Simulation summary

tetragonal Sn₂YKO₆ in P4/mmm, no. 123 was studied in PBE, where its average electron effective mass equals 0.17 m₀.
rhombohedral AuScH₂F₂ in R3m, no. 160 (P = 4.5 GPa) was studied in vdW-DF-cx, where its volume equals 12.1 A^3/atom.
Within LDA, TiZr2Ta5Si4 in Cmm2 (-2% uniaxial strain along [010]) is found to have a volume of 15.9 A^3/atom.
Within PET-OMat-S (machine-learned potential), Hg2AuBi in F-43m (at 1.5 GPa) is found to have a volume of 23.9 A^3/atom.
trigonal Hg₇MgS₆Se₂ in P3m1, no. 156 was studied in PET-MAD-S 1.6 (machine-learned potential), where its volume equals 26.6 A^3/atom.
Within PBE, orthorhombic Zr₃TiO₈ in Pmmm, no. 47 (remark: doubtful: it includes the strain energy of another functional's geometry) is found to have an E_form of -3.20 eV/atom.
Within PBE0, chalcopyrite silver gallium ditelluride is found to have a calculated E_g (direct) of 1.535 eV. Experiment gives it a band gap of 1.36 eV.
Within PBE+U, orthorhombic ZrMnRbF₇ in Cmcm, no. 63 is found to have a volume of 15.8 A^3/atom. Measurements on ZrMnRbF7 (P21/m) find a volume of 15.07 Å³/atom (293 K, diffraction).
PtPdTe2Se2 in Pm (at 0.5 GPa) was studied in PET-OMAD-S (machine-learned potential), where its volume equals 21.5 A^3/atom.
trigonal Ga₄TeSe₂S in P3m1, no. 156 was studied in PET-MAD-S 1.6+D3(BJ) (machine-learned potential) (remark: without LO-TO splitting), where its maximum zone-center phonon frequency (no LO-TO splitting) equals 320 1/cm.
A sheet of WHfTe4 (+1.5% biaxial strain in its plane) was studied in MACE-MPA-0 (machine-learned potential), where its softest optical mode frequency at q = 0 (negative if unstable) equals 51.85 1/cm.
trigonal W₄Se₅Te₃ in P3m1, no. 156 ((0001)-plane biaxial strain: -0.75%) was studied in LDA, where its calculated electronic band gap equals 0.25 eV.
Within PBE, tetragonal Cr₄YGe₂ in P4₂/mnm, no. 136 is found to have a magnetic moment of 0.00 Bohr magnetons per atom.
cubic iron thiochromite (FeCr₂S₄) in Fd3̄m, no. 227 ([110] axis strained by +2.4%, remaining dimensions unchanged) was studied in PBEsol, where its density of states within about 0.4 eV of the Fermi energy equals 0.512 states/eV per atom, its spin polarization P close to the Fermi level equals 81.53 %, its largest atomic spin magnetic moment equals 2.761 Bohr magnetons, its ΔE vs. the undeformed cell equals 4.039 meV/atom and its stress along the uniaxial loading direction (positive for tension) equals 3.245 GPa. As measured, unstrained FeCr2S4 (Fd-3m) has an ordered moment of 4.2 μB (powder, for Fe, neutron diffraction).
monoclinic InCdS₂Br in C2/m, no. 12 was studied in PBE, where its directional harmonic mean hole mass ⟨1/m_h*⟩⁻¹ equals 2.312 m₀, its Voigt–Reuss–Hill shear modulus equals 17.20 GPa, its polycrystalline Young's modulus (Hill) equals 44.68 GPa, its Voigt-Reuss-Hill Poisson ratio ν_VRH equals 0.299 and its longitudinal acoustic velocity (polycrystalline average) equals 3.495 km s⁻¹.
Within r2SCAN, LaCuCoGe2 in I-4m2 (remark: doubtful: it includes the strain energy of another functional's geometry) is found to have an E_form of -0.55 eV/atom.